Calculated properties

compound	symmetry	experiment	method	result
ordered Zr₀.₅Ti₀.₅O₂	P2/c	Zr0.5Ti0.5O2 (alloy, Pbcn): band gap 3.65 eV (diffuse reflectance at room temperature)	PBE	calculated energy gap 2.76 eV
gamma-SnF2	P41212	SnF2 (P212121): volume 18.11 Å³/atom (diffraction)	LDA	mean atomic volume 16.3 Å³ per atom